First-principles data

Q: What does DFT (r2SCAN) give for quaternary Heusler CrFeCoGe in F-43m?
A: The net magnetization is 0.8 μ_B/atom.
When it is measured, the saturation moment per atom is 0.75 μB (polycrystal, 5 K, M(H) in a PPMS).

Task: estimate the HSE12 result for Fe2CoSi in No. 119.
Answer: net magnetization 1.8 μ_B/atom
Experiment gives Fe2CoSi (F-43m) a saturation moment per atom of 1.3 μB (polycrystal, 1.8 K, SQUID magnetometry).